TaCrIr6 (P4/mmm, no. 123)
functional: PBEsol+DMFT
largest local d moment surviving at long times in the paramagnet: 1.459 μB
largest instantaneous d-shell moment m_inst: 2.478 μB
ratio of the quasiparticle effective mass to the band mass: 1.904

Sc3RuCoAl3Ga (Pm, no. 6), Pm order with 67% unlike pairs
functional: PET-OMat-S (machine-learned potential)
mean atomic volume: 16.9 Å3/atom

RuCrCoGa (F-43m, no. 216)
functional: r²SCAN-L
formation energy from the elements: -0.16 eV per atom

Si3C2Sn (P3m1), +1.5% biaxial strain in the (0001) plane, other dimensions held
functional: DFT-HSE06
average DOS within approximately ±0.4 eV of the Fermi level: 0.067 states/eV per atom
strain energy: 6.646 meV per atom
average of the two in-plane principal stresses (tension taken as positive): 4.559 GPa

Ti6IrS2 (P-62m, no. 189)
functional: rMS-RPBEl
average DOS within approximately ±0.2 eV of the Fermi level: 0.548 states/eV per atom

C2H10N2O5 (P21212)
functional: PET-MAD-S 1.6+D3(BJ) (machine-learned potential)
remark: without LO-TO splitting
highest Γ-point phonon frequency: 3350 cm-1

MoCo2Cu (I4/mmm)
functional: DFT-r2SCAN
mean atomic volume: 11.6 Å3/atom

TiPt3S3Te4Se (Cm, no. 8), +2.4% biaxial strain in the (100) plane, other dimensions held
functional: r²SCAN+D3(BJ)
average nearest-neighbor distance: 2.515 Å
d_min(S–first shell): 2.376 Å
first-shell S bond distance (max.): 2.468 Å

PtCuGaCd (F-43m)
functional: DFT-HSE06
calculated band-gap energy: 0.00 eV

HfSn2PtS8 (C2/m, no. 12)
functional: PET-OMAD-S (machine-learned potential)
bulk modulus K: 38 GPa

PdNiAu6 (I4/mmm, no. 139), -1% biaxial strain in the (001) plane
functional: EAM (force field)
mean atomic volume: 16.0 Å3/atom

Mg4Mo3WN8 (Imm2, no. 44)
functional: DFT-PBEsol
me*: 0.59 m0

magnesium metagermanate (MgGeO3) (Pbca, no. 61), -2.25% biaxial strain in the (001) plane, other dimensions held
functional: PET-OMAD-S (machine-learned potential)
remark: without LO-TO splitting
highest Γ-point phonon frequency: 919 cm-1
experiment: unstrained MgGeO3 (Pbca): highest zone-centre phonon 903 cm⁻¹ (powder, micro-Raman spectroscopy)

Y4IrSe3 (Cmmm, no. 65), on the lattice of Y4IrS3
functional: AM05
calculated band-gap energy: 0.00 eV

CrTe5 (Cmcm, no. 63)
functional: rVV10
average DOS within approximately ±0.4 eV of the Fermi level: 0.501 states/eV per atom
DOS spin polarization near EF: 51.89 %
maximum local spin moment: 2.402 μB

Ge10Sn3SiC2 (Cm, no. 8), +3.6% uniaxial strain along [010]
functional: WC
average DOS within approximately ±0.4 eV of the Fermi level: 0.183 states/eV per atom

CsVBr6 (F-43m, no. 216)
functional: DFT-HSE06
remark: doubtful: it includes the strain energy of another functional's geometry
formation energy from the elements: -1.08 eV per atom

U2SbN2 (P-3m1)
functional: SevenNet-0 (machine-learned potential)
formation energy from the elements: -1.26 eV per atom

Hf4Zr4Mo3WIr4 (P-43m, no. 215)
functional: DFT-PBEsol
mean atomic volume: 17.3 Å3/atom

ScPdCu3Ni (R3m, no. 160), +0.5% biaxial strain in the (0001) plane
functional: DFT-r2SCAN
cell length a: 4.837 Å
unit-cell edge length c: 11.82 Å
ρ: 8.334 g/cm3
average nearest-neighbor distance: 2.546 Å
d_min(Sc–first shell): 2.812 Å
first-shell Sc bond distance (max.): 2.968 Å

H8TiAs2F6 (P-3m1)
functional: HSE06+D3
mean atomic volume: 11.6 Å3/atom

Fe6GaSn (P-6m2, no. 187)
functional: N12
formation energy from the elements: -0.12 eV per atom

MgZrGa6 (C2/m, no. 12), P4/mmm order
functional: DFT-PBEsol
average DOS within approximately ±0.4 eV of the Fermi level: 0.393 states/eV per atom

Ba3Al2O6 (I4/mmm)
functional: DFT-r2SCAN
mean atomic volume: 14.8 Å3/atom

CsInSe3 (Cc, no. 9), on the lattice of CsAlSe3
functional: DFT-HSE06
average nearest-neighbor distance: 2.669 Å
avg. NN distance at the In site (4 neighbors): 2.575 Å

VMnCo6 (P-6m2, no. 187)
functional: r²SCAN-L
average DOS within approximately ±0.2 eV of the Fermi level: 1.284 states/eV per atom

ZrTi5AlAs2 (Amm2, no. 38), on the lattice of Hf5ZrAlAs2
functional: OFR2
average DOS within approximately ±0.2 eV of the Fermi level: 0.518 states/eV per atom

Sc2AgMg (Cmcm, no. 63)
functional: PET-OMat-S (machine-learned potential)
remark: without LO-TO splitting
highest Γ-point phonon frequency: 273 cm-1

W2Mo2SeTe7 (Cm), +1% biaxial strain in the (100) plane
functional: r²SCAN+rVV10
mean atomic volume: 25.6 Å3/atom

Ru3AlCo3 (R3m, no. 160), -1.2% uniaxial strain along [0001]
functional: DFT-r2SCAN
remark: not the ground state
net magnetization: 1.18 μ_B/atom

Sc3IrO6 (R-3, no. 148), -1% biaxial strain in the (0001) plane
functional: DFT-HSE06
calculated band-gap energy: 3.88 eV

MgPbSSe (P-6m2, no. 187), +1.6% biaxial strain in the (0001) plane, other dimensions held
functional: DFT-PBEsol
lowest zone-centre optic mode frequency (negative when imaginary): 34.24 cm-1